Computed values

PBE predicts that Ho3Tl2 (P4/mbm) (remark: 4f moments left out) has a total magnetic moment per atom of 0.00 Bohr magnetons per atom.
PBE predicts that FeAlMoO₆ (No. 71) has a density ρ of 1.79 g/cm^3, an E_hull (compound itself excluded from the hull) of 115 meV per atom and an E_coh per atom of 5.68 eV per atom.
PBE gives RbAgSe (No. 194) a ΔHf of -0.69 eV per atom.
r2SCAN gives IrAsS (No. 29) a G-modulus of 123 GPa and a modulus of elasticity of 300 GPa.
r2SCAN predicts that Na₈La₂O₄(O₂)₃ (No. 160) has a density ρ of 3.70 g/cm^3, an E_hull (compound itself excluded from the hull) of 45 meV per atom and an E_coh per atom of 4.07 eV per atom.
r2SCAN predicts that MnCuAl5 (Cmc21) has a V/N of 14.7 Å3/atom.
r2SCAN+U+rVV10 gives YMnO₃ (No. 11) a V/N of 11.1 Å3/atom. Measurements on YMnO3 (P63cm) find a volume of 12.37 Å³/atom (180 K, diffraction).
r2SCAN predicts that Fe₂CoB (No. 82) has a density ρ of 7.83 g/cm^3, an E_hull (compound itself excluded from the hull) of 103 meV per atom, an E_coh per atom of 5.20 eV per atom and an electronic DOS g(EF) of 0.53 per eV per atom.
r2SCAN predicts that Ca2V3O5 (P42/m) has a density ρ of 4.61 g/cm^3, an E_hull (compound itself excluded from the hull) of 79 meV per atom and an E_coh per atom of 5.81 eV per atom.
r2SCAN+rVV10 predicts that RbOH·2H₂O (No. 26) has a V/N of 10.4 Å3/atom.
an independent-particle absorption spectrum with spin-orbit coupling (PBE, with HSE06's shift) predicts that Cs₂UO₄ (No. 139) (gap: HSE06, wavelength: 589, thickness: 500) has an Abbe number with SOC of 25.8.
r2SCAN+rVV10 gives NaFeF₄ (No. 5) a V/N of 11.9 Å3/atom. Experiment gives NaFeF4 (P21/c) a volume of 12.99 Å³/atom (diffraction).
r2SCAN gives NaCoGeO4 (P2/m) a density ρ of 4.77 g/cm^3, an E_hull (compound itself excluded from the hull) of 16 meV per atom and an E_coh per atom of 4.74 eV per atom.
spin-polarised G0W0@HSE06 predicts that post-perovskite Fe2O3 (Cmcm) has an energy of the lowest unoccupied d state relative to the CBM (G0W0 on HSE06) of 0.00 eV.
PBE predicts that CrI₂ (No. 59) has a V/N of 39.6 Å3/atom. Experiment gives CrI2 (Cmc21) a volume of 33.43 Å³/atom (diffraction).
r2SCAN gives GdNb₂Mo₂H₅ (No. 139) a V/N of 10.8 Å3/atom.
r2SCAN predicts that YZrRh₂ (331) (No. 225) has a specific surface energy of 1.45 J m-2.
PBE gives CdCr₂S₄ thiospinel a V/N of 19.6 Å3/atom. In the lab, it shows a volume of 19.05 Å³/atom (diffraction).
r2SCAN gives CuGeO₃ (No. 83) a ΔHf of -1.34 eV per atom.
r2SCAN gives MnIrPtZn (No. 99) a V/N of 13.9 Å3/atom.
r2SCAN+rVV10 predicts that TiMnAs (No. 189) has a V/N of 14.5 Å3/atom.
r2SCAN+U predicts that Co₁₉O₂₀ (No. 1) has a calculated bandgap energy of 1.05 eV.
r2SCAN predicts that CuS (No. 166) has a ΔHf of -0.24 eV per atom. Experiment gives CuS (P63/mmc) a formation enthalpy of -53.1 kJ/mol, or -0.275 eV/atom (298 K).
r2SCAN+U gives CaFe4Au3O12 (Im-3) a ΔHf of -1.30 eV per atom.
r2SCAN+U gives KCo₂F₇ (No. 12) a ΔHf of -2.32 eV per atom.
PBE gives UMn₂P₂ (No. 139) a bulk modulus of 181 GPa, a G-modulus of 106 GPa and a modulus of elasticity of 267 GPa.
r2SCAN+rVV10 gives CrTeCl (No. 156) a total magnetic moment per atom of 1.00 Bohr magnetons per atom.
r2SCAN predicts that SrInSi (No. 194) has a K0 of 46 GPa.
r2SCAN+U gives Ba₂NiIrO₆ (No. 12) a ΔHf of -1.99 eV per atom.
PBE gives TbMg₃ (No. 225) a density ρ of 3.91 g/cm^3, an E_hull (compound itself excluded from the hull) of -20 meV per atom and an electronic DOS g(EF) of 0.52 per eV per atom.
r2SCAN predicts that NiSi (Pmmn) has a total magnetic moment per atom of 0.00 Bohr magnetons per atom.
r2SCAN+rVV10 predicts that USb₂ (No. 129) has a V/N of 27.4 Å3/atom. Experiment gives it a volume of 26.59 Å³/atom (diffraction).